First-principles data

| Crystal | Space group | System | Method | Remark | Result | experiment |
|---|---|---|---|---|---|---|
| Zr3Ti2Si3 | P63/mcm | interstitial He | r2SCAN | - | binding energy for single-He insertion -2.38 eV; partial atomic volume of a single added He atom 5.1 Å^3; change in total magnetic moment of the cell on adding one He atom 0.00 μB | - |
| K3Sr5Ge4Ta4O24 | #215 | neutral point defect V(O) | r2SCAN | - | net magnetic moment of the vacancy supercell relative to the pristine supercell 0.69 μB | - |
| LaLuO3 | R3c | - | r2SCAN | - | volume per atom 15 Å³ per atom | - |
| CsDyTe2 | #166 | - | HSE06 | 4f levels left out | calculated energy band gap 2.0 eV | - |
| calcite-type InBO3 | - | - | HSE06 | - | calculated smallest valence-to-conduction band separation at the same k-point 5.19 eV | - |
| MnZn7In16Sn8Sb31I | P1 | - | r2SCAN+rVV10 | - | volume per atom 33 Å³ per atom | - |
| Ge7Se12Cl4 | P-4 | - | r2SCAN+rVV10 | - | volume per atom 27 Å³ per atom | - |
| MgTi2N | #164 | - | r2SCAN | the magnetic order is undecided | spontaneous magnetization 0.04 T; absolute value of the spin polarization at EF 16 %; energetic preference for ferromagnetism over the lowest-lying alternative ordering 1.3 meV per magnetic atom | - |
| BaNiO3 | #166 | - | r2SCAN+U | - | volume per atom 13 Å³ per atom | BaNiO3 (P63mc): volume = 13.20 Å³/atom (diffraction) |
| Na2ZnNiO4 | P2/m | - | r2SCAN | the magnetic order is undecided | maximum atomic magnetic moment μ_max 0.07 μB; spontaneous magnetization 0.01 T; energetic preference for ferromagnetism over the lowest-lying alternative ordering 1 meV per magnetic atom | - |
| SiOSe3 | P31 | - | r2SCAN+rVV10 | - | formation energy from the elements -1.0 eV/atom | - |
| BaSi2B2O8 | #147 | - | r2SCAN | - | volume per atom 12 Å³ per atom | BaSi2B2O8 (Pnma): volume = 11.57 Å³/atom (diffraction) |
| Bi2Ge2S5 (0001) | #164 | - | r2SCAN+rVV10 | - | specific surface energy 0.1 J/m² | - |
| beta-CsBiS2 | - | - | r2SCAN | - | mass density 4.86 g/cc; E_coh 3.11 eV/atom | - |
| Li2VO3(OH) | #4 | - | r2SCAN+rVV10 | - | mass density 2.58 g/cc; decomposition energy (negative if stable) 37 meV atom⁻¹; E_coh 4.99 eV/atom | - |
| SnMoO4F2 | #11 | - | r2SCAN+rVV10 | - | mass density 5.30 g/cc; decomposition energy (negative if stable) 45 meV atom⁻¹; E_coh 5.02 eV/atom | - |
| Mg2ZrO4 | #12 | - | an optimally tuned hybrid with spin-orbit coupling | - | calculated energy band gap 6.9 eV | - |
| Gd8MnTa7O32 | #5 | - | HSE06 | - | calculated energy band gap 2.2 eV | - |
| EuZn7Ni8(CN)32 | I222 | - | r2SCAN | - | formation energy from the elements 0.1 eV/atom | - |
| AgCr2As2S4 | #156 | - | r2SCAN | - | calculated energy band gap 0.0 eV | - |
| Tl2SrO2 | #194 | - | rev-vdW-DF2 | - | net magnetization 0.0 μ_B/atom | - |
| LiBTeO5 (110) | #14 | - | r2SCAN | - | valence band maximum below the vacuum level 7.3 eV | - |
| VMnAu2 | #99 | - | r2SCAN | - | volume per atom 16 Å³ per atom | - |
| FeCo3B2 | Fmm2 | - | r2SCAN | - | maximum atomic magnetic moment μ_max 2.65 μB; spontaneous magnetization 1.46 T; absolute value of the spin polarization at EF 34 %; energetic preference for ferromagnetism over the lowest-lying alternative ordering 79 meV per magnetic atom | - |
| ScCrO3 | Pnma | - | r2SCAN | - | net magnetization 0.0 μ_B/atom | - |
| Zr2VRe3 | #166 | - | r2SCAN | - | G-modulus 72 GPa; Young's modulus 195 GPa | - |
| LiZrTiTaC2S2 | #160 | spin-paired calculation | r2SCAN | - | calculated energy band gap 0.0 eV | - |
| CdMn3Te4 | #215 | - | r2SCAN+rVV10 | - | maximum atomic magnetic moment μ_max 4.38 μB; spontaneous magnetization 0.00 T; energetic preference for ferromagnetism over the lowest-lying alternative ordering -78 meV per magnetic atom | - |
| SiBCP | #156 | - | r2SCAN+rVV10 | - | formation energy from the elements -0.3 eV/atom | - |
| Sc2Hf3GeSe10 | P-1 | - | r2SCAN | - | net magnetization 0.0 μ_B/atom | - |
| Na14Cd3Sb4O20 | #1 | element: Na | r2SCAN | - | binding energy of the most easily removed Na atom 1.40 eV; extraction voltage of the most weakly bound Na atom 1.40 V; decrease in cell volume on removing the least strongly bound Na atom 13.1 Å^3; net magnetic moment of the cell with one Na atom removed relative to the pristine cell 1 μB; initial Na extraction voltage 1.40 V | - |
| GaB4As5 | I-4 | Be on B's site | the study of a defect (r2SCAN+rVV10, against HSE06's band edges) | - | defect formation energy at mid-gap under the most favorable growth conditions -0.07 eV | - |